Computed values

formula & symmetry & system & theory & calculated bandgap [eV] & experimental value \\
\hline
SrZnC2O6 & R-3 & - & mBJ & 6.6 & - \\
ordered Ge$_{0.375}$Si$_{0.625}$ & R3m, no. 160 & uniaxial strain ε = -1.6% along [0001] & HSE12s & 0.9 & - \\
calcium indium bismuth antimonide Ca$_{3}$In$_{6}$Bi$_{2}$Sb & C2/m, no. 12 & - & HSE & 0.0 & - \\
Ga$_{2}$AsPS$_{6}$Se$_{2}$ & P1, no. 1 & - & M06-SX & 2.9 & - \\
CdGa4As4Te & R3m & - & SOGGA & 0.0 & - \\
potassium samarium telluride KSmTe$_{2}$ & R-3m, no. 166 & - & r²SCAN & 0.0 & - \\
niobium nitride Nb$_{4}$N$_{5}$ & I4/m, no. 87 & ε$_{biax}$ = -1.6% in the (001) plane & TASK & 0.0 & - \\
ordered Ga$_{0.6}$Al$_{0.4}$As$_{0.6}$P$_{0.4}$ & Cm, no. 8 & - & r²SCAN & 1.7 & - \\
Zn$_{3}$Ge$_{3}$P$_{3}$SbAs$_{2}$ & Cm, no. 8 & - & vdW-DF-cx & 0.0 & - \\
intermetallic SrAgGa$_{2}$Sn & Imm2, no. 44 & - & BLYP & 0.0 & - \\
ordered Cd$_{0.25}$Hg$_{0.75}$Se$_{0.25}$Te$_{0.75}$ & R3m, no. 160 & - & B3PW91 & 0.5 & - \\
epsilon-In$_{2}$S$_{3}$ & - & ε$_{biax}$ = +0.5% in the (10-10) plane & DD-r2SCANH & 1.7 & unstrained In2S3 (β, I41/amd): band gap = 2.0 eV \\
Au4Si & I-42m & -4.5% uniaxial strain along [110] & HSE & 0.0 & - \\
AlSiTe$_{3}$ & C2/m, no. 12 & constrained to the InSiTe$_{3}$ lattice & HSE & 1.7 & - \\
intermetallic Cu$_{3}$Al & I4/mmm, no. 139 & - & HISS & 0.0 & - \\
Ba2LaTaO6 & R-3 & -2% biaxial strain in the (0001) plane & HSE & 4.9 & - \\
AlB2N3 & P3m1 & at 5 GPa & HSE & 4.4 & - \\
ordered Al$_{0.5}$Ga$_{0.5}$P$_{0.5}$Sb$_{0.5}$ & Pmc2$_{1}$, no. 26 & - & TM & 0.4 & - \\
intermetallic MgSc$_{2}$Sn & P4/mmm, no. 123 & - & SG4 & 0.0 & - \\
ZrPtGe & F-43m & -3% biaxial strain in the (001) plane & HSE & 1.5 & - \\
tantalum silicide TaSi & I4$_{1}$md, no. 109 & constrained to the TaAs lattice & r²SCAN & 0.0 & - \\
wurtz-kesterite Ag$_{2}$ZnSiS$_{4}$ & - & ε$_{biax}$ = -1.5% in the (010) plane & DD-r2SCANH+SOC & 3.5 & unstrained Ag2ZnSiS4 (Pc): optical gap = 3.28 eV (at an unstated temperature, by diffuse reflectance spectroscopy) \\
Cu$_{3}$PS$_{4}$ & Pmn2$_{1}$, no. 31 & ε$_{biax}$ = -0.5% in the (010) plane & HSE & 2.3 & - \\
MnFe2ZnN & P4/mmm & +2% biaxial strain in the (110) plane, other dimensions held & vdW-DF-C09 & 0.0 & - \\
monoclinic MgWO$_{4}$ & - & ε$_{biax}$ = +1.6% in the (001) plane & DD-r2SCANH & 5.8 & unstrained MgWO4 (wolframite, P2/c): band gap = 4.06 eV (direct, optical absorption) \\
Ga3P2Sb & P3m1 & - & LAK & 0.4 & Ga3P2Sb (alloy, F-43m): band gap = 1.7 eV (film, spectroscopic ellipsometry) \\
ordered Mg$_{0.2}$Hg$_{0.8}$S$_{0.2}$Te$_{0.8}$ & I-4m2, no. 119 & (001) biaxial strain, ε$_{∥}$ = +1.5%, ε$_{⊥}$ = 0 & HSE & 0.4 & - \\
RbI & F-43m & - & DFT-LDA & 3.7 & RbI (rocksalt, Fm-3m): band gap = 6.1 eV \\
intermetallic Nb$_{2}$CoRh$_{5}$ & I4/mmm, no. 139 & - & HSE & 0.0 & - \\
cobalt platinum silicide Co$_{3}$PtSi$_{4}$ & R3, no. 146 & constrained to the Co$_{3}$NiSi$_{4}$ lattice & r²SCAN & 0.0 & - \\
CsBrF$_{2}$ & Pnnm, no. 58 & - & r²SCAN & 3.9 & - \\
double perovskite Sr$_{2}$AlTaO$_{6}$ & - & - & HSE & 5.2 & - \\